{"compound": "monoclinic ZnSc2Se2Te2", "space_group": "C2, No. 5", "method": "GGA-PBE", "theoretical band gap [eV]": 1.24}
{"compound": "BaAlBO3F2", "space_group": "P-62c", "system": "+1.5% uniaxial strain along [0001], other dimensions held", "method": "WC", "remark": "doubtful", "hole effective mass m_h* harmonically averaged over directions [m0]": 5.162}
{"compound": "BaCaO2", "space_group": "P4/mmm", "method": "MACE-MPA-0 (machine-learned potential)", "volume [A^3/atom]": 18.4}
{"compound": "monoclinic Ti3Ni3Al2", "space_group": "Pm, No. 6", "system": "+2% equibiaxial strain in (001), other strain components zero", "method": "SevenNet-0 (machine-learned potential)", "total energy per atom referenced to zero strain [meV/atom]": 10.08, "mean in-plane stress (negative in compression) [GPa]": 5.570}
{"compound": "Fe2Co3Pt", "space_group": "Cmmm", "system": "-3% uniaxial strain along [001], other dimensions held", "method": "GGA-PBEsol", "theoretical band gap [eV]": 0.00}
{"compound": "monoclinic Fe5Pt3Ni4", "space_group": "Pm, No. 6", "system": "ε_biax = -1.2% in the (001) plane", "method": "EAM (force field)", "total energy per atom referenced to zero strain [meV/atom]": 3.149, "mean in-plane stress (negative in compression) [GPa]": -3.630}
{"compound": "GaAlO3", "space_group": "R32", "system": "+2% biaxial strain in the (0001) plane", "experimental value": "GaAlO3 (alloy, R-3c): band gap 6.45 eV (film, XPS energy-loss onset)", "method": "GGA-PBE", "theoretical smallest direct gap [eV]": 3.735}
{"compound": "pseudobrookite MgTi2O5", "system": "ε_biax = +2% in the (100) plane", "method": "GGA-PBEsol", "remark": "doubtful", "conduction-band effective mass [m0]": 1.88}
{"compound": "tetragonal Pb3HfTi2O9", "space_group": "P4/mmm, No. 123", "method": "GGA-PBE", "volume [A^3/atom]": 13.2}
{"compound": "Ga2Al5P2As5", "space_group": "R3m", "method": "PET-MAD-S 1.6 (machine-learned potential)", "formation energy from the elements [eV atom⁻¹]": -0.59}
{"compound": "monoclinic ScPb2TaO6", "space_group": "C2/m, No. 12", "method": "r²SCAN", "volume [A^3/atom]": 13.4}
{"compound": "rhombohedral Fe2O3", "space_group": "R-3c, No. 167", "system": "uniaxially strained by +1.5% along [1-100]", "method": "CHGNet 0.3.0 (machine-learned potential)", "total energy per atom referenced to zero strain [meV/atom]": 1.012, "uniaxial stress (+ tensile, − compressive) [GPa]": 2.022}
{"compound": "Al4SbAs3", "space_group": "P-43m", "method": "SCAN", "volume [A^3/atom]": 24.4}
{"compound": "BaMgTe4", "space_group": "P21/c", "method": "GGA-PBE", "remark": "doubtful", "conduction-band effective mass [m0]": 0.39}
{"compound": "orthorhombic Hf4Si3Ge", "space_group": "Cmmm, No. 65", "system": "in the Ti4Si3Ge lattice", "method": "LDA", "DOS near E_F (about ±0.2 eV) [states/eV per atom]": 0.321}
{"compound": "AlBNP", "space_group": "P3m1", "system": "+1% biaxial strain in the (0001) plane", "method": "PET-OMat-S (machine-learned potential)", "lowest q = 0 optical phonon frequency ν_opt (minus sign if imaginary) [1/cm]": 168.9}